Calculated properties

PET-MAD-S 1.6 (machine-learned potential) run on bcc lithium metal finished: polycrystalline shear modulus in the Voigt-Reuss-Hill approximation = 4.48 GPa, aggregate Young's modulus Y (VRH) = 11.94 GPa, elastic constant C11 = 13.34 GPa, elastic constant C12 = 11.06 GPa, elastic constant C44 = 10.12 GPa, VRH Poisson's ratio = 0.332; vs expt.: shear modulus = 4.22 GPa, Young's modulus = 7.82 GPa (acoustic pulse-echo), C11 = 13.5 GPa (bcc, 298 K), C12 = 11.28 GPa (single crystal, 300 K), C44 = 10.8 GPa (single crystal), Poisson's ratio = 0.362
PET-OMAD-S (machine-learned potential) run on NbP2 in C2/m finished: polycrystalline shear modulus in the Voigt-Reuss-Hill approximation = 89.01 GPa, aggregate Young's modulus Y (VRH) = 221.9 GPa, largest normal-mode wavenumber at the simulation cell's Brillouin-zone center = 396.4 1/cm, VRH Poisson's ratio = 0.246, longitudinal wave speed cL in a polycrystal = 6.947 km s⁻¹, transverse acoustic velocity vT in polycrystalline form = 4.030 km s⁻¹
PET-OMAD-S (machine-learned potential) run on hexagonal zinc(II) selenide finished: polycrystalline shear modulus in the Voigt-Reuss-Hill approximation = 29.04 GPa, aggregate Young's modulus Y (VRH) = 75.71 GPa, elastic constant C11 = 106.1 GPa, elastic constant C12 = 49.12 GPa, elastic constant C13 = 36.73 GPa, elastic constant C33 = 120.3 GPa; vs expt.: ZnSe (F-43m): shear modulus = 29.1 GPa, Young's modulus = 70.3 GPa (polycrystal, CVD material)
DFT (PBEsol) run on Cd₃Te₄Zn in P4̄3m, cubic finished: polycrystalline shear modulus in the Voigt-Reuss-Hill approximation = 16.19 GPa, aggregate Young's modulus Y (VRH) = 43.22 GPa, largest normal-mode wavenumber at the simulation cell's Brillouin-zone center = 166.2 1/cm, formation energy referenced to the F4̄3m phases of CdTe and ZnTe = 6.656 meV per atom, VRH Poisson's ratio = 0.335, longitudinal wave speed cL in a polycrystal = 3.346 km s⁻¹
DFT (PBE) run on rock-salt scandium mononitride in Fm3̄m, cubic finished: polycrystalline shear modulus in the Voigt-Reuss-Hill approximation = 154.8 GPa, aggregate Young's modulus Y (VRH) = 368.7 GPa, elastic constant C11 = 386.4 GPa, elastic constant C12 = 105.1 GPa, elastic constant C44 = 165.0 GPa, largest normal-mode wavenumber at the simulation cell's Brillouin-zone center = 526.3 1/cm
PET-OMAD-S (machine-learned potential) run on GaHSiSr in P3m1, trigonal finished: polycrystalline shear modulus in the Voigt-Reuss-Hill approximation = 38.80 GPa, aggregate Young's modulus Y (VRH) = 93.27 GPa, elastic constant C11 = 132.9 GPa, elastic constant C12 = 35.95 GPa, elastic constant C13 = 26.06 GPa, elastic constant C33 = 62.06 GPa
PET-OMAD-S (machine-learned potential) run on HgSe₂Zn in R3m, rhombohedral finished: polycrystalline shear modulus in the Voigt-Reuss-Hill approximation = 19.65 GPa, aggregate Young's modulus Y (VRH) = 52.67 GPa, elastic constant C11 = 82.84 GPa, elastic constant C12 = 39.00 GPa, elastic constant C13 = 37.94 GPa, elastic constant C33 = 99.68 GPa
PET-OMAD-S (machine-learned potential) run on Cd₂S₃Zn in P3m1, trigonal finished: polycrystalline shear modulus in the Voigt-Reuss-Hill approximation = 20.67 GPa, aggregate Young's modulus Y (VRH) = 55.96 GPa, elastic constant C11 = 93.64 GPa, elastic constant C12 = 47.19 GPa, elastic constant C13 = 44.84 GPa, elastic constant C33 = 113.8 GPa
DFT (PBEsol) run on CuAu-type GaInP₂, biaxially strained by +3% in the (001) plane finished: polycrystalline shear modulus in the Voigt-Reuss-Hill approximation = 38.92 GPa, aggregate Young's modulus Y (VRH) = 97.54 GPa, elastic constant C11 = 121.4 GPa, elastic constant C12 = 26.49 GPa, elastic constant C13 = 51.09 GPa
DFT (PBEsol) run on B1 magnesia finished: polycrystalline shear modulus in the Voigt-Reuss-Hill approximation = 125.0 GPa, aggregate Young's modulus Y (VRH) = 296.5 GPa, elastic constant C11 = 292.0 GPa, elastic constant C12 = 90.36 GPa, elastic constant C44 = 144.2 GPa; vs expt.: shear modulus = 131 GPa, Young's modulus = 310 GPa (ceramic, 298 K), C11 = 297 GPa (rocksalt, 298 K), C12 = 95.08 GPa (NaCl type, single crystal, 298 K), C44 = 148 GPa (periclase, single crystal, 298 K)
EAM (force field) run on NiAg3 in P-6m2 finished: polycrystalline shear modulus in the Voigt-Reuss-Hill approximation = 34.60 GPa, aggregate Young's modulus Y (VRH) = 93.92 GPa, elastic constant C11 = 166.7 GPa, elastic constant C12 = 97.07 GPa, elastic constant C13 = 72.76 GPa, elastic constant C33 = 169.2 GPa
DFT (PBEsol) run on defect chalcopyrite cadmium gallium telluride in I4̄, tetragonal finished: polycrystalline shear modulus in the Voigt-Reuss-Hill approximation = 17.48 GPa, aggregate Young's modulus Y (VRH) = 44.05 GPa, elastic constant C11 = 44.71 GPa, elastic constant C12 = 19.04 GPa, elastic constant C13 = 25.56 GPa
DFT (PBEsol) run on ZB indium(III) phosphide, biaxially strained by -1.5% in the (001) plane finished: polycrystalline shear modulus in the Voigt-Reuss-Hill approximation = 31.86 GPa, aggregate Young's modulus Y (VRH) = 83.12 GPa, elastic strain energy = 3.263 meV per atom, average of the two in-plane principal stresses (tension taken as positive) = -1.392 GPa, VRH Poisson's ratio = 0.304; vs expt.: InP (zincblende, F-43m): Poisson's ratio = 0.369 (300 K, stress and strain within {111} plane; derived from measured elastic constants, ultrasonic wave velocity); unstrained InP (zincblende, F-43m): shear modulus = 36.5 GPa (isotropic polycrystal average), Young's modulus = 92 GPa (single crystal, 300 K, any direction within (111) plane, derived from measured elastic constants, ultrasound velocity)
DFT (PBEsol) run on delafossite silver indium oxide, biaxially strained by -0.5% in the (0001) plane finished: polycrystalline shear modulus in the Voigt-Reuss-Hill approximation = 31.54 GPa, aggregate Young's modulus Y (VRH) = 87.45 GPa, elastic constant C11 = 176.9 GPa, elastic constant C12 = 76.94 GPa, elastic constant C13 = 92.28 GPa
PET-OMat-S (machine-learned potential) run on MoTaW₂ in P4/mmm, tetragonal finished: polycrystalline shear modulus in the Voigt-Reuss-Hill approximation = 97.30 GPa, aggregate Young's modulus Y (VRH) = 259.2 GPa, elastic constant C11 = 382.8 GPa, elastic constant C12 = 215.2 GPa, elastic constant C13 = 175.6 GPa, elastic constant C33 = 419.1 GPa
DFT (PBEsol) run on MgO₂Zn in Cm, monoclinic finished: polycrystalline shear modulus in the Voigt-Reuss-Hill approximation = 42.44 GPa, aggregate Young's modulus Y (VRH) = 115.0 GPa, largest normal-mode wavenumber at the simulation cell's Brillouin-zone center = 545.2 1/cm, formation energy referenced to the P63mc phases of ZnO and MgO = -7.181 meV per atom, VRH Poisson's ratio = 0.355, longitudinal wave speed cL in a polycrystal = 6.662 km s⁻¹